Relaxed structures from a DFT study of Co on Hf's site in HfO2 (P42/nmc)

They can include metastable forms and reference structures, such as a clean host or a free molecule. Learned potentials proposed many of the starting structures, and made any amorphous part.

A periodic cell (CoHf19O40, charge -1, atomic moments summing to 3.9 μB), relaxed in r2SCAN:
60
Lattice="3.5764 7.1528 -5.2019 3.5764 7.1528 5.2019 7.1528 -3.5764 -5.2019" pbc="T T T"
O 9.841 2.741 -8.08
O 8.039 4.447 -7.524
Hf 6.297 4.465 -6.512
Hf 9.908 4.48 -6.486
O 9.844 2.639 -5.494
O 6.32 2.723 -5.505
O 6.308 6.242 -5.535
O 9.836 6.324 -5.506
O 13.418 9.846 -5.469
O 8.029 0.891 -4.907
O 4.4 4.452 -4.917
O 8.137 4.478 -4.907
O 11.737 8.026 -4.903
O 8.014 8.078 -4.895
Hf 8.06 -0.898 -3.912
Hf 4.434 2.677 -3.905
Hf 8.03 2.688 -3.889
Hf 4.461 6.236 -3.886
Hf 8.013 6.277 -3.928
Hf 11.558 6.258 -3.896
Hf 11.611 9.84 -3.906
Hf 8.026 9.864 -3.891
O 6.254 5.962 -2.996
O 6.255 10.113 -2.975
O 6.286 -1.002 -2.893
O 2.642 2.6 -2.923
O 9.839 2.598 -2.885
O 6.228 2.731 -2.897
O 9.78 6.354 -2.89
O 9.814 9.757 -2.893
O 4.484 0.884 -2.293
O 7.99 0.932 -2.293
O 4.392 4.428 -2.295
O 8.084 4.389 -2.299
O 4.601 8.02 -2.272
O 7.907 8.059 -2.28
O 11.612 8.052 -2.319
O 8.111 11.654 -2.297
Hf 2.661 0.898 -1.318
Hf 6.243 0.943 -1.298
Hf 9.809 4.429 -1.279
Hf 2.616 4.479 -1.301
Hf 6.236 4.524 -1.331
Co 6.257 8.049 -1.256
Hf 9.746 8.043 -1.298
Hf 6.262 11.57 -1.324
O 6.293 6.372 -0.359
O 2.699 2.701 -0.317
O 6.325 2.676 -0.282
O 9.893 6.21 -0.306
O 6.309 9.715 -0.343
O 0.99 0.871 0.314
O 4.597 4.49 0.291
O 8.009 4.493 0.285
O 8.302 8.045 0.363
O 4.245 8.056 0.361
Hf 4.452 6.268 1.301
Hf 8.068 6.268 1.298
O 6.268 6.334 2.263
O 4.423 8.041 2.913

A periodic cell (CoHf19O40, charge +1, atomic moments summing to 1.9 μB), relaxed in r2SCAN with forces of up to 0.15 eV/Å left:
60
Lattice="3.5764 7.1528 -5.2019 3.5764 7.1528 5.2019 7.1528 -3.5764 -5.2019" pbc="T T T"
O 9.881 2.804 -8.061
O 8.06 4.5 -7.5
Hf 6.328 4.41 -6.453
Hf 10.055 4.468 -6.533
O 6.24 6.27 -5.589
O 6.119 2.637 -5.457
O 9.979 2.724 -5.458
O 13.32 9.879 -5.465
O 9.855 6.174 -5.367
O 4.336 4.47 -4.979
O 8.13 0.955 -4.905
O 7.969 4.405 -4.907
O 8.085 8.017 -4.852
O 11.701 7.976 -4.886
Hf 4.454 6.242 -3.967
Hf 8.068 9.849 -3.968
Hf 8.153 -0.829 -3.911
Hf 4.459 2.714 -3.92
Hf 7.947 6.189 -3.912
Hf 11.626 9.834 -3.929
Hf 8.051 2.68 -3.811
Hf 11.486 6.282 -3.774
O 6.181 5.816 -3.08
O 6.341 10.274 -3.079
O 9.868 2.583 -2.889
O 6.233 2.778 -2.888
O 9.793 9.71 -2.857
O 6.411 -1.033 -2.785
O 9.686 6.396 -2.785
O 4.6 0.839 -2.29
O 7.99 0.954 -2.288
O 4.317 4.315 -2.348
O 8.11 4.41 -2.291
O 11.614 8.014 -2.296
O 8.207 11.776 -2.349
O 7.701 7.999 -2.192
O 4.819 8.091 -2.194
Hf 2.685 0.892 -1.451
Hf 6.192 4.412 -1.426
Hf 6.332 11.681 -1.427
Hf 9.619 8.047 -1.332
Hf 6.308 0.822 -1.171
Hf 2.618 4.525 -1.25
Hf 9.791 4.54 -1.173
Co 6.259 8.046 -0.933
O 6.117 6.339 -0.577
O 6.399 9.752 -0.578
O 2.707 2.665 -0.386
O 6.354 2.636 -0.263
O 9.819 6.34 -0.163
O 4.607 4.467 0.223
O 0.86 0.92 0.349
O 7.971 4.54 0.314
O 7.896 7.982 0.285
O 4.623 8.109 0.284
Hf 4.489 6.222 1.279
Hf 8.19 6.234 1.426
O 6.303 6.472 2.147
O 6.22 9.62 2.149
O 4.346 8.101 2.913

A periodic cell (CoHf19O40, charge +1, atomic moments summing to 3.8 μB), relaxed in r2SCAN with forces of up to 0.25 eV/Å left:
60
Lattice="3.5764 7.1528 -5.2019 3.5764 7.1528 5.2019 7.1528 -3.5764 -5.2019" pbc="T T T"
O 9.868 2.785 -8.052
O 8.068 4.508 -7.493
Hf 10.033 4.474 -6.535
Hf 6.335 4.411 -6.446
O 6.241 6.269 -5.59
O 6.142 2.635 -5.451
O 9.956 2.726 -5.452
O 13.33 9.876 -5.457
O 9.836 6.19 -5.373
O 4.327 4.449 -4.973
O 8.134 0.948 -4.897
O 7.964 4.412 -4.898
O 8.071 8.027 -4.868
O 11.699 7.974 -4.882
Hf 4.443 6.237 -3.964
Hf 8.078 9.853 -3.965
Hf 8.152 -0.846 -3.91
Hf 4.474 2.697 -3.905
Hf 7.946 6.205 -3.91
Hf 11.626 9.833 -3.926
Hf 8.05 2.68 -3.818
Hf 11.48 6.267 -3.782
O 6.177 5.831 -3.063
O 6.345 10.26 -3.062
O 9.861 2.587 -2.872
O 6.238 2.775 -2.872
O 6.407 -1.011 -2.782
O 9.692 6.373 -2.782
O 9.805 9.731 -2.849
O 4.594 0.847 -2.287
O 8.002 0.958 -2.281
O 4.321 4.307 -2.337
O 8.1 4.407 -2.284
O 7.756 8.008 -2.262
O 11.607 8.007 -2.291
O 4.767 8.083 -2.263
O 8.203 11.785 -2.338
Hf 2.685 0.892 -1.443
Hf 6.191 4.4 -1.426
Hf 6.333 11.692 -1.425
Hf 9.643 8.04 -1.333
Hf 6.31 0.829 -1.182
Hf 2.612 4.526 -1.245
Hf 9.79 4.533 -1.182
Co 6.261 8.046 -0.978
O 6.128 6.361 -0.572
O 6.388 9.73 -0.572
O 2.706 2.667 -0.387
O 6.344 2.639 -0.254
O 9.838 6.324 -0.17
O 4.616 4.487 0.228
O 0.876 0.91 0.334
O 7.972 4.541 0.318
O 7.976 7.987 0.294
O 4.542 8.103 0.294
Hf 4.472 6.239 1.295
Hf 8.196 6.247 1.42
O 6.303 6.483 2.129
O 6.218 9.608 2.131
O 4.353 8.093 2.916

A periodic cell (CoHf19O40, charge +3, atomic moments summing to 1.9 μB), relaxed in r2SCAN with forces of up to 0.32 eV/Å left:
60
Lattice="3.5764 7.1528 -5.2019 3.5764 7.1528 5.2019 7.1528 -3.5764 -5.2019" pbc="T T T"
O 9.957 5.908 -8.051
O 9.881 2.874 -7.988
O 7.878 4.441 -7.584
Hf 6.156 4.505 -6.486
Hf 9.6 4.498 -6.522
O 6.177 6.3 -5.555
O 6.22 2.732 -5.48
O 13.403 9.823 -5.471
O 9.953 2.825 -5.351
O 9.991 6.172 -5.378
O 4.398 4.471 -5.064
O 8.065 1.036 -5.043
O 8.018 4.53 -4.999
O 11.768 7.972 -4.998
O 8.049 8.039 -4.851
Hf 8.023 -0.746 -4.034
Hf 4.385 6.208 -4.045
Hf 7.997 9.894 -3.992
Hf 4.453 2.777 -3.948
Hf 7.963 2.76 -3.888
Hf 11.603 9.808 -3.947
Hf 7.889 6.268 -3.833
Hf 11.494 6.342 -3.775
O 6.21 10.105 -3.066
O 6.096 6.008 -2.975
O 6.207 2.821 -2.886
O 9.757 9.637 -2.917
O 9.726 2.544 -2.824
O 9.711 6.469 -2.823
O 8.062 11.675 -2.451
O 7.87 0.876 -2.414
O 4.292 4.356 -2.437
O 8.069 4.491 -2.363
O 11.717 8.016 -2.414
O 4.588 0.7 -2.273
O 7.811 7.997 -2.159
Hf 2.683 0.916 -1.454
Hf 6.165 4.451 -1.46
Hf 6.158 11.594 -1.454
Hf 9.8 8.095 -1.347
Hf 6.267 0.837 -1.167
Hf 9.752 4.488 -1.195
Hf 2.682 4.637 -1.239
O 4.782 7.991 -1.21
Co 6.635 8.003 -0.772
O 6.603 9.734 -0.525
O 2.705 2.738 -0.447
O 6.636 6.283 -0.421
O 6.347 2.668 -0.284
O 9.878 6.315 -0.246
O 4.582 4.556 0.146
O 4.891 8.036 0.248
O 8.13 4.447 0.292
O 8.162 8.036 0.314
O 0.899 0.933 0.409
Hf 4.352 6.186 1.421
Hf 8.103 6.187 1.357
O 6.239 9.506 2.092
O 6.23 6.373 2.206
O 4.308 8.043 2.812

A periodic cell (CoHf19O40, charge +3, atomic moments summing to 3.6 μB), relaxed in r2SCAN with forces of up to 0.24 eV/Å left:
60
Lattice="3.5764 7.1528 -5.2019 3.5764 7.1528 5.2019 7.1528 -3.5764 -5.2019" pbc="T T T"
O 9.889 2.813 -8.044
O 7.973 4.416 -7.588
Hf 6.251 4.394 -6.495
Hf 9.753 4.469 -6.49
O 6.296 6.202 -5.6
O 6.291 2.711 -5.382
O 9.948 2.708 -5.423
O 9.825 6.246 -5.35
O 13.363 9.862 -5.426
O 4.362 4.394 -5.063
O 8.045 0.922 -4.954
O 8.122 4.424 -5.002
O 11.726 7.981 -4.93
O 7.97 8.054 -4.795
Hf 4.438 6.137 -3.979
Hf 8 6.191 -3.986
Hf 8.107 9.908 -4.005
Hf 8.128 -0.906 -3.924
Hf 4.551 2.631 -3.909
Hf 11.608 9.836 -3.915
Hf 8.073 2.689 -3.848
Hf 11.444 6.353 -3.726
O 6.24 5.964 -3.014
O 6.354 10.153 -3.031
O 6.351 -1.063 -2.779
O 9.873 2.606 -2.841
O 6.298 2.765 -2.816
O 9.737 9.605 -2.786
O 9.617 6.604 -2.73
O 4.414 4.374 -2.439
O 8.142 4.447 -2.386
O 8.184 11.746 -2.447
O 4.59 0.886 -2.269
O 8.019 0.914 -2.342
O 11.73 8.035 -2.334
O 7.189 7.924 -2.062
O 4.619 8.149 -2.125
Hf 6.317 11.694 -1.455
Hf 2.685 0.882 -1.388
Hf 6.277 4.446 -1.418
Hf 2.762 4.551 -1.292
Hf 6.342 0.864 -1.215
Hf 9.788 4.47 -1.208
Hf 9.982 8.037 -1.138
Co 5.883 8.033 -0.928
O 6.396 9.679 -0.562
O 5.981 6.343 -0.466
O 2.683 2.711 -0.441
O 6.34 2.647 -0.219
O 9.985 6.198 -0.162
O 4.576 4.478 0.148
O 7.937 4.556 0.235
O 8.267 7.978 0.275
O 4.544 8.156 0.344
O 1.034 0.833 0.404
Hf 4.503 6.234 1.271
Hf 8.177 6.272 1.369
O 6.25 9.647 2.02
O 6.306 6.499 2.159
O 4.348 8.181 2.925

A periodic cell (CoHf19O40, charge -3), relaxed in r2SCAN with forces of up to 0.20 eV/Å left:
60
Lattice="3.5764 7.1528 -5.2019 3.5764 7.1528 5.2019 7.1528 -3.5764 -5.2019" pbc="T T T"
O 9.838 2.484 -8.128
O 8.143 4.508 -7.475
Hf 9.929 4.515 -6.456
Hf 6.33 4.459 -6.446
O 6.487 2.632 -5.607
O 9.592 2.723 -5.586
O 9.745 6.293 -5.523
O 13.451 9.712 -5.483
O 6.271 6.312 -5.394
O 8.129 8.11 -5.039
O 8.119 0.818 -4.826
O 4.702 4.406 -4.837
O 7.943 4.532 -4.82
O 11.367 8.077 -4.84
Hf 8.04 6.377 -3.958
Hf 8.055 -1.022 -3.948
Hf 8.036 2.678 -3.895
Hf 4.508 6.237 -3.893
Hf 11.616 6.247 -3.89
Hf 8.023 9.843 -3.921
Hf 11.63 9.834 -3.861
Hf 4.351 2.64 -3.844
O 6.205 2.523 -2.977
O 9.87 2.806 -2.953
O 9.832 10.07 -2.956
O 6.314 -0.776 -2.89
O 9.77 6.124 -2.882
O 6.301 6.154 -2.775
O 6.231 9.947 -2.793
O 2.621 2.689 -2.736
O 4.399 7.979 -2.469
Co 6.269 8.051 -2.537
O 8.141 8.123 -2.491
O 4.408 0.897 -2.342
O 11.526 8.011 -2.274
O 8.1 1.07 -2.2
O 7.978 4.268 -2.203
O 4.462 4.413 -2.223
O 8.059 11.71 -2.222
Hf 2.68 0.886 -1.268
Hf 6.257 0.993 -1.342
Hf 9.817 4.36 -1.334
Hf 6.282 11.514 -1.261
Hf 2.611 4.479 -1.24
Hf 6.241 4.598 -1.234
Hf 9.743 7.982 -1.248
O 6.152 2.798 -0.311
O 9.884 6.205 -0.31
O 2.656 2.625 -0.205
O 6.283 6.125 0.015
O 6.205 10.001 0.006
O 0.783 0.815 0.183
O 8.221 4.44 0.344
O 8.254 8.058 0.332
O 4.227 4.537 0.365
O 4.238 8.039 0.35
Hf 8.044 6.278 1.309
Hf 4.58 6.301 1.373
O 6.314 6.25 2.476
O 4.516 8.029 2.878

A periodic cell (CoHf19O40, charge -3, atomic moments summing to 2 μB), relaxed in r2SCAN with forces of up to 0.15 eV/Å left:
60
Lattice="3.5764 7.1528 -5.2019 3.5764 7.1528 5.2019 7.1528 -3.5764 -5.2019" pbc="T T T"
O 9.807 2.486 -8.137
O 8.162 4.551 -7.495
Hf 6.359 4.477 -6.45
Hf 9.947 4.493 -6.52
O 6.477 2.634 -5.595
O 9.637 2.727 -5.593
O 9.814 6.28 -5.556
O 6.31 6.323 -5.474
O 13.51 9.717 -5.521
O 8.08 8.101 -5.009
O 4.702 4.421 -4.901
O 11.372 8.078 -4.862
O 8.152 0.837 -4.845
O 7.954 4.528 -4.836
Hf 8.081 -1.01 -3.944
Hf 4.336 2.694 -3.865
Hf 8.044 2.681 -3.917
Hf 4.464 6.246 -3.911
Hf 11.571 6.262 -3.929
Hf 7.995 6.365 -3.924
Hf 8.037 9.843 -3.902
Hf 11.613 9.825 -3.897
O 6.191 2.663 -2.975
O 9.898 2.721 -2.979
O 6.317 -0.688 -2.936
O 6.252 6.037 -2.938
O 9.777 6.072 -2.936
O 9.854 10.044 -2.936
O 6.247 10.062 -2.948
O 2.577 2.718 -2.823
O 4.36 8.009 -2.538
O 8.142 8.09 -2.513
O 4.427 0.966 -2.358
O 4.379 4.38 -2.306
O 11.501 7.996 -2.307
O 8.121 11.71 -2.299
O 8.055 1.131 -2.229
O 8.035 4.26 -2.218
Hf 6.191 4.495 -1.424
Hf 6.304 11.581 -1.417
Hf 2.676 0.89 -1.339
Hf 6.249 0.97 -1.336
Hf 9.846 4.384 -1.334
Hf 2.57 4.462 -1.255
Hf 9.723 8.017 -1.312
O 9.9 6.231 -0.355
Co 6.278 8.031 -0.425
O 2.648 2.615 -0.277
O 6.207 2.791 -0.31
O 6.354 6.008 -0.137
O 6.204 10.054 -0.149
O 0.886 0.832 0.175
O 4.262 4.51 0.292
O 4.339 8.009 0.263
O 8.208 8.066 0.281
O 8.365 4.423 0.368
Hf 4.592 6.235 1.335
Hf 8.087 6.23 1.287
O 6.346 6.229 2.386
O 4.51 7.988 2.829

A periodic cell (CoHf19O40, charge -2, atomic moments summing to 2.9 μB), relaxed in r2SCAN with forces of up to 0.19 eV/Å left:
60
Lattice="3.5764 7.1528 -5.2019 3.5764 7.1528 5.2019 7.1528 -3.5764 -5.2019" pbc="T T T"
O 9.829 2.677 -8.102
O 8.061 4.464 -7.5
Hf 6.307 4.471 -6.475
Hf 9.922 4.489 -6.519
O 6.342 2.684 -5.532
O 9.814 2.675 -5.525
O 6.299 6.274 -5.5
O 9.829 6.304 -5.543
O 13.439 9.803 -5.494
O 8.097 0.88 -4.872
O 4.5 4.456 -4.885
O 8.055 4.488 -4.876
O 11.639 8.047 -4.894
O 8.057 8.078 -4.934
Hf 8.053 -0.93 -3.909
Hf 4.423 2.667 -3.909
Hf 8.039 2.683 -3.891
Hf 11.608 6.246 -3.927
Hf 4.466 6.262 -3.881
Hf 8.016 6.298 -3.907
Hf 8.021 9.837 -3.876
Hf 11.611 9.837 -3.9
O 6.269 -0.91 -2.924
O 2.648 2.639 -2.88
O 6.231 2.682 -2.92
O 9.852 2.675 -2.916
O 6.25 6.028 -2.947
O 9.809 6.274 -2.925
O 9.825 9.816 -2.904
O 6.248 10.052 -2.94
O 4.517 8.032 -2.368
O 7.976 8.047 -2.366
O 4.462 0.898 -2.317
O 8.027 0.958 -2.267
O 4.41 4.425 -2.266
O 8.056 4.402 -2.266
O 11.595 8.045 -2.299
O 8.095 11.642 -2.264
Hf 2.669 0.896 -1.319
Hf 6.245 0.955 -1.311
Hf 9.83 4.414 -1.305
Hf 2.614 4.47 -1.275
Hf 6.225 4.554 -1.303
Co 6.242 8.039 -1.297
Hf 9.729 8.032 -1.329
Hf 6.271 11.534 -1.298
O 2.69 2.667 -0.294
O 6.297 2.714 -0.296
O 9.904 6.223 -0.346
O 6.283 6.3 -0.253
O 6.277 9.792 -0.244
O 0.931 0.867 0.267
O 4.495 4.479 0.316
O 8.095 4.475 0.31
O 4.278 8.05 0.323
O 8.273 8.045 0.332
Hf 4.487 6.275 1.287
Hf 8.037 6.275 1.279
O 6.271 6.293 2.316
O 4.462 8.038 2.884

A periodic cell (CoHf19O40, atomic moments summing to 1 μB), relaxed in r2SCAN with forces of up to 0.14 eV/Å left:
60
Lattice="3.5764 7.1528 -5.2019 3.5764 7.1528 5.2019 7.1528 -3.5764 -5.2019" pbc="T T T"
O 9.875 2.821 -8.07
O 8.049 4.504 -7.481
Hf 10.072 4.483 -6.555
Hf 6.324 4.419 -6.428
O 6.272 6.286 -5.576
O 6.13 2.618 -5.477
O 9.969 2.742 -5.478
O 13.355 9.835 -5.467
O 9.852 6.188 -5.411
O 4.423 4.499 -4.983
O 8.147 0.954 -4.876
O 7.95 4.406 -4.877
O 8.097 8.03 -4.862
O 11.631 8.012 -4.862
Hf 4.431 2.711 -3.971
Hf 8.15 -0.846 -3.915
Hf 7.95 6.204 -3.916
Hf 4.459 6.25 -3.945
Hf 8.064 9.841 -3.945
Hf 11.626 9.834 -3.904
Hf 8.05 2.68 -3.79
Hf 11.511 6.285 -3.807
O 6.193 5.846 -3.064
O 6.329 10.244 -3.063
O 2.65 2.478 -3.023
O 9.88 2.605 -2.896
O 6.219 2.758 -2.896
O 9.8 9.694 -2.867
O 6.394 -1.037 -2.832
O 9.704 6.4 -2.832
O 4.306 4.348 -2.367
O 8.217 11.744 -2.368
O 4.589 0.829 -2.3
O 8.003 0.952 -2.263
O 8.096 4.413 -2.266
O 11.626 8.011 -2.279
O 7.705 8.003 -2.205
O 4.815 8.089 -2.208
Hf 2.685 0.892 -1.458
Hf 6.163 4.454 -1.422
Hf 9.604 8.031 -1.353
Hf 6.361 11.638 -1.422
Hf 6.296 0.87 -1.181
Hf 2.622 4.516 -1.225
Hf 9.802 4.49 -1.182
Co 6.26 8.046 -0.941
O 6.085 6.275 -0.473
O 6.434 9.816 -0.471
O 2.675 2.65 -0.373
O 6.319 2.679 -0.264
O 9.822 6.326 -0.208
O 4.521 4.439 0.218
O 0.848 0.907 0.338
O 8.041 4.503 0.338
O 7.894 7.97 0.261
O 4.624 8.121 0.26
Hf 4.516 6.226 1.23
Hf 8.165 6.23 1.395
O 6.296 6.462 2.177
O 4.358 8.112 2.903

A periodic cell (CoHf19O40, atomic moments summing to 2.9 μB), relaxed in r2SCAN with forces of up to 0.15 eV/Å left:
60
Lattice="3.5764 7.1528 -5.2019 3.5764 7.1528 5.2019 7.1528 -3.5764 -5.2019" pbc="T T T"
O 9.849 2.764 -8.059
O 8.066 4.502 -7.491
Hf 10.025 4.471 -6.534
Hf 6.339 4.429 -6.443
O 6.253 6.279 -5.583
O 6.196 2.653 -5.458
O 9.913 2.709 -5.461
O 13.343 9.857 -5.463
O 9.842 6.213 -5.402
O 4.351 4.457 -4.955
O 8.12 0.924 -4.883
O 7.989 4.436 -4.886
O 8.079 8.034 -4.885
O 11.683 7.986 -4.875
Hf 8.131 -0.879 -3.903
Hf 4.475 2.695 -3.911
Hf 7.963 6.235 -3.902
Hf 4.448 6.257 -3.933
Hf 8.066 9.833 -3.935
Hf 11.622 9.833 -3.918
Hf 8.047 2.68 -3.835
Hf 11.497 6.253 -3.81
O 6.195 5.844 -3.068
O 6.321 10.246 -3.065
O 9.863 2.581 -2.88
O 6.235 2.78 -2.879
O 9.817 9.745 -2.855
O 6.375 -0.988 -2.803
O 9.719 6.355 -2.804
O 4.573 0.864 -2.287
O 7.999 0.965 -2.27
O 4.328 4.337 -2.325
O 8.1 4.401 -2.273
O 7.81 8.035 -2.28
O 11.605 8.008 -2.287
O 4.698 8.051 -2.291
O 8.194 11.755 -2.327
Hf 2.683 0.893 -1.434
Hf 6.193 4.433 -1.413
Hf 6.327 11.659 -1.412
Hf 9.642 8.042 -1.329
Hf 6.292 0.855 -1.197
Hf 2.604 4.507 -1.244
Hf 9.804 4.507 -1.198
Co 6.254 8.046 -0.973
O 6.167 6.353 -0.545
O 6.361 9.737 -0.546
O 2.702 2.658 -0.38
O 6.336 2.659 -0.26
O 9.842 6.3 -0.201
O 4.597 4.479 0.248
O 0.874 0.9 0.308
O 7.995 4.53 0.325
O 8.051 8.01 0.307
O 4.489 8.083 0.298
Hf 4.471 6.242 1.287
Hf 8.176 6.265 1.39
O 6.298 6.458 2.152
O 6.222 9.636 2.153
O 4.37 8.078 2.908

A periodic cell (CoHf19O40, atomic moments summing to 4.8 μB), relaxed in r2SCAN with forces of up to 0.12 eV/Å left:
60
Lattice="3.5764 7.1528 -5.2019 3.5764 7.1528 5.2019 7.1528 -3.5764 -5.2019" pbc="T T T"
O 9.871 2.798 -8.072
O 8.021 4.443 -7.539
Hf 6.291 4.444 -6.519
Hf 9.877 4.483 -6.457
O 6.282 6.214 -5.551
O 9.821 2.627 -5.47
O 6.282 2.734 -5.47
O 9.766 6.333 -5.476
O 13.378 9.841 -5.456
O 4.344 4.417 -4.955
O 7.96 0.897 -4.932
O 8.139 4.463 -4.932
O 11.721 8.005 -4.927
O 7.941 8.088 -4.847
Hf 8.074 -0.897 -3.93
Hf 4.486 2.649 -3.899
Hf 8.048 2.68 -3.895
Hf 4.464 6.18 -3.923
Hf 8.023 6.255 -3.931
Hf 11.551 6.264 -3.861
Hf 11.625 9.832 -3.901
Hf 8.057 9.912 -3.923
O 2.661 2.561 -2.973
O 6.246 5.956 -3.005
O 6.275 10.136 -3.007
O 6.321 -1.058 -2.858
O 9.842 2.583 -2.863
O 6.255 2.779 -2.864
O 9.776 6.423 -2.858
O 9.803 9.717 -2.869
O 4.527 0.884 -2.267
O 7.985 0.928 -2.321
O 4.394 4.427 -2.336
O 8.112 4.437 -2.323
O 11.654 8.074 -2.338
O 8.127 11.665 -2.336
O 7.857 8.026 -2.22
O 4.665 8.068 -2.223
Hf 6.253 4.516 -1.359
Hf 6.268 11.575 -1.36
Hf 2.683 0.892 -1.313
Hf 6.281 0.938 -1.264
Hf 9.815 4.422 -1.263
Hf 2.654 4.492 -1.316
Co 6.26 8.045 -1.304
Hf 9.798 8.031 -1.254
O 6.228 6.436 -0.398
O 6.299 9.654 -0.398
O 2.667 2.723 -0.349
O 6.3 2.672 -0.254
O 9.911 6.18 -0.274
O 4.603 4.521 0.247
O 7.955 4.508 0.274
O 1.006 0.85 0.354
O 8.346 8.015 0.388
O 4.178 8.076 0.386
Hf 8.12 6.248 1.341
Hf 4.457 6.288 1.303
O 6.283 6.379 2.228
O 4.416 8.056 2.934

A periodic cell (CoHf19O40, charge +2, atomic moments summing to 1 μB), relaxed in r2SCAN with forces of up to 0.36 eV/Å left:
60
Lattice="3.5764 7.1528 -5.2019 3.5764 7.1528 5.2019 7.1528 -3.5764 -5.2019" pbc="T T T"
O 9.875 2.64 -8.025
O 8.033 4.307 -7.494
Hf 6.292 4.439 -6.454
Hf 9.934 4.455 -6.541
O 6.139 6.269 -5.504
O 6.173 2.678 -5.393
O 10.035 2.745 -5.42
O 9.975 6.194 -5.425
O 13.352 10.013 -5.401
O 8.052 7.948 -4.974
O 8.228 0.976 -4.879
O 4.17 4.417 -4.866
O 8.051 4.465 -4.943
O 11.889 7.974 -4.895
Hf 8.129 9.788 -4.113
Hf 7.995 -0.769 -3.907
Hf 8.083 2.743 -3.86
Hf 4.459 6.333 -3.936
Hf 11.627 9.843 -3.851
Hf 7.91 6.2 -3.829
Hf 11.52 6.304 -3.786
Hf 4.553 2.76 -3.732
O 2.643 2.554 -2.973
O 6.136 5.716 -3.034
O 6.334 9.908 -2.941
O 6.259 -1.033 -2.845
O 9.844 2.636 -2.834
O 6.363 2.713 -2.793
O 9.733 6.379 -2.801
O 9.7 9.718 -2.823
O 4.576 0.914 -2.367
O 8.052 0.811 -2.308
O 8.131 4.477 -2.291
O 7.703 7.774 -2.283
O 11.55 8.061 -2.281
O 8.116 11.827 -2.253
O 4.694 7.851 -2.242
O 4.397 4.163 -2.143
O 6.326 9.73 -1.488
Hf 2.704 0.919 -1.376
Hf 9.538 8.122 -1.387
Hf 6.305 0.796 -1.267
Hf 6.268 4.429 -1.313
Hf 2.599 4.546 -1.272
Hf 6.291 11.896 -1.292
Hf 9.821 4.64 -1.205
Co 6.212 7.969 -1.034
O 6.296 6.304 -0.388
O 2.765 2.709 -0.262
O 6.349 2.555 -0.202
O 9.792 6.451 -0.178
O 7.775 8.203 0.201
O 0.859 1.009 0.319
O 7.952 4.534 0.336
O 4.801 8.168 0.285
O 4.717 4.493 0.356
Hf 8.024 6.366 1.247
Hf 4.513 6.276 1.334
O 6.318 6.412 2.305
O 4.385 8.092 2.9

A periodic cell (CoHf19O40, charge +2, atomic moments summing to 2.9 μB), relaxed in r2SCAN with forces of up to 0.52 eV/Å left:
60
Lattice="3.5764 7.1528 -5.2019 3.5764 7.1528 5.2019 7.1528 -3.5764 -5.2019" pbc="T T T"
O 9.828 2.605 -8.032
O 7.965 4.298 -7.511
Hf 9.825 4.448 -6.617
Hf 6.244 4.468 -6.424
O 10.116 6.127 -5.457
O 6.168 6.291 -5.474
O 6.276 2.696 -5.393
O 10.095 2.782 -5.441
O 13.403 10.019 -5.413
O 8.08 4.489 -4.952
O 4.218 4.407 -4.884
O 8.185 7.898 -4.89
O 11.889 8.008 -4.868
O 8.303 0.933 -4.828
Hf 8.136 9.782 -4.135
Hf 4.411 6.386 -3.964
Hf 8.049 2.729 -3.892
Hf 7.945 -0.839 -3.839
Hf 7.852 6.176 -3.788
Hf 11.5 6.33 -3.784
Hf 11.578 9.846 -3.85
Hf 4.551 2.754 -3.707
O 2.628 2.556 -2.989
O 6.062 5.772 -2.991
O 6.342 9.906 -2.965
O 6.164 -0.968 -2.834
O 9.802 2.62 -2.84
O 6.363 2.702 -2.786
O 9.705 6.383 -2.799
O 9.682 9.68 -2.815
O 4.503 8 -2.426
O 8.031 0.771 -2.273
O 4.529 0.947 -2.29
O 8.093 4.492 -2.31
O 8.096 11.845 -2.259
O 7.687 7.758 -2.224
O 11.543 8.012 -2.249
O 4.39 4.149 -2.122
O 6.347 9.737 -1.504
Hf 2.625 0.935 -1.403
Hf 6.243 4.43 -1.306
Hf 2.599 4.531 -1.253
Hf 9.553 8.11 -1.349
Hf 6.264 11.893 -1.296
Hf 6.274 0.766 -1.242
Hf 9.795 4.644 -1.231
Co 6.211 7.962 -1.049
O 6.383 6.298 -0.382
O 2.866 2.677 -0.29
O 6.354 2.568 -0.206
O 9.832 6.413 -0.177
O 0.913 1.028 0.203
O 7.993 4.526 0.325
O 4.99 8.175 0.287
O 7.981 8.205 0.272
O 4.753 4.506 0.367
Hf 7.991 6.389 1.241
Hf 4.476 6.258 1.359
O 6.295 6.416 2.312
O 4.343 8.082 2.819

A periodic cell (CoHf19O40, charge +5, atomic moments summing to 3.6 μB), relaxed in r2SCAN with forces of up to 0.25 eV/Å left:
60
Lattice="3.5764 7.1528 -5.2019 3.5764 7.1528 5.2019 7.1528 -3.5764 -5.2019" pbc="T T T"
O 9.947 3.001 -8.06
O 10 5.952 -7.932
O 7.889 4.533 -7.548
Hf 9.645 4.365 -6.481
Hf 6.164 4.272 -6.379
Hf 9.845 7.901 -6.349
O 6.265 6.184 -5.509
O 9.912 2.627 -5.41
O 13.364 9.903 -5.425
O 6.055 2.482 -5.327
O 9.843 6.08 -5.329
O 8.06 0.862 -5.032
O 8.003 4.289 -5.025
O 4.385 4.411 -5.013
O 11.691 7.98 -4.942
O 8.138 7.96 -4.734
Hf 4.378 6.201 -4.08
Hf 8.117 6.078 -3.979
Hf 8.111 -0.85 -3.904
Hf 4.41 2.667 -3.857
Hf 11.664 6.156 -3.93
Hf 8.108 9.825 -3.946
Hf 11.63 9.802 -3.915
Hf 4.648 -1.015 -3.755
Hf 7.954 2.549 -3.839
O 6.226 6.37 -2.974
O 6.352 10.356 -3.032
O 2.652 2.545 -2.832
O 9.697 2.62 -2.802
O 6.206 2.725 -2.781
O 9.811 6.426 -2.788
O 9.819 9.754 -2.762
O 4.429 4.454 -2.46
O 7.918 0.87 -2.356
O 8.029 4.541 -2.412
O 11.786 8.185 -2.385
O 8.165 11.898 -2.342
O 4.56 0.736 -2.243
O 5.236 8.569 -2.212
O 7.838 8.394 -1.972
O 6.198 6.39 -1.522
Hf 10.008 8.022 -1.372
Hf 6.212 11.682 -1.353
Hf 2.625 0.868 -1.339
Hf 6.241 4.234 -1.335
Hf 2.776 4.427 -1.267
Hf 9.73 4.565 -1.256
Co 6.355 8.181 -0.971
O 2.85 2.646 -0.29
O 6.295 9.847 -0.262
O 6.313 2.559 -0.172
O 9.725 6.337 -0.145
O 4.703 4.524 0.196
O 7.876 4.523 0.216
O 4.722 7.939 0.177
O 0.947 0.934 0.294
O 7.484 7.835 0.451
Hf 4.287 6.225 1.343
O 6.25 6.505 2.029
O 4.335 8.035 2.846
